DFT results

formula  symmetry  system  method  remark  result  lab value
NiRu4Al5  P3m1  -  DFT (r2SCAN)  -  DOS near EF (about ±0.2 eV) 0.598 states/eV per atom  -
monoclinic ordered Ge₀.₅Si₃.₅C  Cm  keeping the SnSi₇C₂ lattice  hybrid DFT (HSE06)  -  calculated band gap 0.55 eV  -
tetragonal Ba₂CuCd₄Al₃  P4̄m2  -  rev-vdW-DF2  doubtful: it includes the strain energy of another functional's geometry  formation enthalpy -0.19 eV/atom  -
MgSn2PbTe4  P2/m  -  BEEF-vdW  -  softest optical mode frequency at q = 0 (negative if unstable) -36.97 cm-1  -
CH6BF4N3  R3m  at 4 GPa  r2SCAN+D3(BJ)  -  calculated smallest valence-to-conduction band gap at the same k-point 6.235 eV  CH6BF4N3 (R3m) at ambient pressure: optical gap 6.42 eV (UV transmission cut-off edge)
cubic BaSrNiSbO₆  F4̄3m  -  DFT (r2SCAN)  -  formation enthalpy -2.14 eV/atom  -
Rb3K2CuAsP  R-3m  R-3m order with 100% unlike pairs  r2SCAN+D4+SOC  doubtful: it includes the strain energy of another functional's geometry  relative energy E_rel (reference: R3m ordering) 0.022 meV per atom  -
CdSbO2F  P21/m  -  DD-r2SCANH  -  calculated smallest valence-to-conduction band gap at the same k-point 3.967 eV  -
monoclinic C₂₂H₁₄N₂  P2₁/c  -  rVV10  -  atomic volume 9.1 Å3/atom  volume 9.59 Å³/atom (293 K, diffraction)
TiRu6Si5  Cmmm  +1% uniaxial strain along [010]  MACE-MPA-0 (machine-learned potential)  -  ΔE vs. the undeformed cell 1.237 meV per atom; uniaxial tensile stress (negative in compression) 3.075 GPa  -
orthorhombic Ba₂Ga₂O₅  Imma  -  DFT (r2SCAN)  -  atomic volume 14.5 Å3/atom  -
tetragonal Ca₅In₄Sn  P4/mmm  -  DFT (r2SCAN)  -  DOS near EF (about ±0.2 eV) 0.446 states/eV per atom  -
monoclinic Bi₄Sb₃Se  Pm  keeping the Bi₄As₃Se lattice  DFT-PBEsol  -  DOS near EF (about ±0.2 eV) 0.434 states/eV per atom  -
tetragonal TiCr₂Pd₉  P4/mmm  -  DFT-PBEsol  -  DOS near EF (about ±0.4 eV) 0.952 states/eV per atom; near-EF spin polarization 48.18 %; Hill shear modulus 83.47 GPa; VRH-averaged elastic modulus E 218.9 GPa; elastic stiffness c11 260.9 GPa; elastic stiffness c12 166.1 GPa  -
In2ScN3  P3m1  -  PET-OMat-S (machine-learned potential)  -  elastic stiffness c44 49.95 GPa; Poisson's ratio (Hill) 0.317; longitudinal sound velocity vl (polycrystalline) 5.896 km s⁻¹; shear sound speed (polycrystalline) 3.050 km s⁻¹; Debye temperature from elastic wave velocities 407.2 K  -
tetragonal MoCo₄Al₅  P4/mmm  under biaxial strain of -1.2% in the (001) plane  HSE03  -  atomic volume 11.7 Å3/atom  -
hexagonal Nb₂PtAl₃  P6₃/mmc  keeping the Nb₂NiAl₃ lattice  DFT (r2SCAN)  -  calculated band gap 0.00 eV  -
rhombohedral C₄Si  R3m  under uniaxial strain of -2.4% in the [0001] direction  hybrid DFT (HSE06)  -  calculated band gap 2.69 eV  -
Pb3ZnSe2Te2  Pmm2  -  r2SCANh  -  atomic volume 31.1 Å3/atom  -
tetragonal MnAl₄  I4/m  -  PET-OMat-S (machine-learned potential)  without LO-TO splitting  highest optical phonon frequency at Γ 377 cm-1  -
triclinic C₂₆H₁₂Se₈  P1̄  -  r2SCAN+D3(BJ)  without LO-TO splitting  highest optical phonon frequency at Γ 3237 cm-1  -
cubic NiW  Pm3̄m  -  PET-OMat-S (machine-learned potential)  doubtful: the cell is unstable against strain in DFT  elastic stiffness c11 128.9 GPa; elastic stiffness c12 304.7 GPa; elastic stiffness c44 66.48 GPa  -
trigonal ordered GaSi₀.₅Ge₀.₅O₃  P31m  under 12 GPa pressure  hybrid DFT (HSE06)  -  electron effective mass 0.37 m0  -
Bi2TeO6  Cmce  -3% biaxial strain in the (100) plane, other dimensions held  DFT (r2SCAN)  doubtful  ΔE vs. the undeformed cell 25.25 meV per atom  -
rhombohedral Pb₂CaB₆O₁₂  R3̄  (0001) biaxial strain, ε∥ = -2.25%, ε⊥ = 0  r2SCAN+rVV10  -  mh* (harmonic average over directions) 1.458 m0; ΔE vs. the undeformed cell 9.495 meV per atom; average in-plane stress (σxx + σyy)/2 (tensile > 0) -5.682 GPa  -
rhombohedral ordered WTe₀.₂₅S₁.₇₅  R3m  -  GFN1-xTB (tight binding)  doubtful: it relaxed to a cell whose proportions differ from the given one's by over 8%  mh* (harmonic average over directions) 0.457 m0  -
tetragonal MgSc₂SnO  P4/mmm  -  MACE-MPA-0 (machine-learned potential)  -  Hill shear modulus 25.72 GPa; VRH-averaged elastic modulus E 68.89 GPa; elastic stiffness c11 156.7 GPa; elastic stiffness c12 74.38 GPa; elastic stiffness c13 36.46 GPa; elastic stiffness c33 83.17 GPa  -
Hf2TiTe6  C2/m  -1% biaxial strain in the (100) plane  rev-vdW-DF2  -  DOS near EF (about ±0.2 eV) 0.355 states/eV per atom; ΔE vs. the undeformed cell 0.960 meV per atom; average in-plane stress (σxx + σyy)/2 (tensile > 0) -0.507 GPa  -
kesterite Cu₂ZnSnS₄  -  -  hybrid DFT (HSE06)  -  lattice constant a 5.447 angstrom; lattice constant c 10.87 angstrom; calculated density 4.526 g cm⁻³; average nearest-neighbor distance 2.343 angstrom; shortest Sn–neighbor distance in the first coordination shell 2.416 angstrom; distance from Sn to its farthest first-shell neighbor 2.416 angstrom  a = 5.411, c = 10.831 Å (powder, XRD), density 4.6 g/cm³ (tetragonal)
rhombohedral Ni₂CuSn₄  R3̄m  under biaxial strain of -1% in the (0001) plane  DFT-PBEsol  -  calculated band gap 0.00 eV  -
tetragonal LaAu₂GeSb  P4/nmm  -  vdW-DF3-opt1  -  DOS near EF (about ±0.2 eV) 0.323 states/eV per atom  -
Ge4SiC  P3m1  -1% biaxial strain in the (0001) plane  DFT-PBEsol  -  DOS near EF (about ±0.2 eV) 0.178 states/eV per atom; ΔE vs. the undeformed cell 2.269 meV per atom; average in-plane stress (σxx + σyy)/2 (tensile > 0) -1.753 GPa  -